{"compound": "GaAlO3", "space_group": "#148", "system": "+2.4% [0001] uniaxial strain", "method": "rSCAN", "computed energy gap [eV]": 4.27, "experimental value": "GaAlO3 (alloy, R-3c): band gap = 6.45 eV (film, XPS energy-loss onset)"}
{"compound": "ZrSi2O6", "space_group": "#5", "method": "GW (G₀W₀@PBE)", "computed energy gap [eV]": 7.54}
{"compound": "Pb3SnZr2O9", "space_group": "#65", "system": "at 12 GPa", "method": "r2SCAN", "computed energy gap [eV]": 3.08}
{"compound": "K2AuAs", "space_group": "Cmcm", "system": "+2% biaxial strain in the (001) plane, other dimensions held", "method": "PBEsol", "computed energy gap [eV]": 0.92}
{"compound": "ordered Ti0.5Zr0.5O2", "space_group": "#115", "method": "GW (G₀W₀@PBE)", "computed energy gap [eV]": 3.86, "experimental value": "Ti0.5Zr0.5O2 (alloy, Pbcn): band gap = 3.65 eV (diffuse reflectance at room temperature)"}
{"compound": "MgBeZn2S4", "space_group": "#160", "system": "+2.4% [1-100] uniaxial strain", "method": "PBEsol", "computed energy gap [eV]": 2.54}
{"compound": "orthorhombic GeS", "space_group": "#62", "method": "GW (G₀W₀@PBE)", "computed energy gap [eV]": 1.41, "experimental value": "band gap = 1.65 eV"}
{"compound": "rock-salt ZnO", "space_group": "Fm-3m", "method": "HSE06@PBE", "computed energy gap [eV]": 2.71, "experimental value": "ZnO (wurtzite, P63mc): band gap = 3.37 eV (bulk)"}
{"compound": "Pb2ZnO3", "space_group": "Immm", "method": "PBE", "computed energy gap [eV]": 0.71}
{"compound": "rock-salt CdSe", "method": "SCAN", "computed energy gap [eV]": 0.00, "experimental value": "CdSe (phase not stated): band gap = 1.7 eV (n-type electrode)"}
{"compound": "GaIn2BN4", "space_group": "#8", "method": "HSE06@PBE", "computed energy gap [eV]": 1.29}
{"compound": "Li8SiGeO8", "space_group": "Amm2", "system": "-1.6% uniaxial strain along [010]", "method": "HSE06@PBE", "computed energy gap [eV]": 6.55}
{"compound": "GeBiSb3Te7", "space_group": "#156", "method": "HSE06@PBE", "remark": "doubtful: the step to a band edge, which was taken from another method's bands, may not hold here", "computed energy gap [eV]": 0.36}
{"compound": "V3CrO8", "space_group": "#65", "system": "biaxial ε∥ = +0.5%, (001) plane", "method": "HSE06", "computed energy gap [eV]": 0.00}
{"compound": "In2GeSiO7", "space_group": "#8", "method": "r2SCAN", "computed energy gap [eV]": 3.19}
{"compound": "Ba2TiSnO6", "space_group": "#25", "system": "biaxial ε∥ = +0.75%, (001) plane", "method": "PBE", "computed energy gap [eV]": 1.71}
{"compound": "α-TiO", "space_group": "#12", "system": "biaxial ε∥ = +2%, (001) plane", "method": "revTPSS", "computed energy gap [eV]": 0.00}
{"compound": "GaAl2PAs2", "space_group": "#156", "system": "biaxial ε∥ = +1.5%, (0001) plane", "method": "optB88-vdW", "computed energy gap [eV]": 0.81}
{"compound": "TiS2", "space_group": "#194", "system": "-1% [0001] uniaxial strain", "method": "LDA", "computed energy gap [eV]": 0.00, "experimental value": "TiS2 (P-3m1): band gap = 0.3 eV (give or take 0.1, an indirect gap, at an unstated temperature, by angle-resolved photoemission, on a nearly stoichiometric sample)"}
{"compound": "TaAl5C4Si2", "space_group": "P-3m1", "method": "PBE+SOC", "computed energy gap [eV]": 0.00}
{"compound": "Al3PBiSb", "space_group": "#156", "method": "PBEsol0", "computed energy gap [eV]": 0.81}
{"compound": "wurtzite SiC", "system": "initial structure: wurtzite", "method": "WC", "computed energy gap [eV]": 2.15, "experimental value": "band gap = 3.3 eV (2H)"}
{"compound": "InOCl", "system": "sheet", "method": "HSE06", "computed energy gap [eV]": 4.26}
{"compound": "AuVOSe", "space_group": "#25", "method": "PBEsol", "computed energy gap [eV]": 0.00}